PBE+U run on cubic SrTiO3 in Pm-3m finished: volume per atom = 12 Å^3/atom; vs expt.: volume 11.85 Å³/atom (diffraction)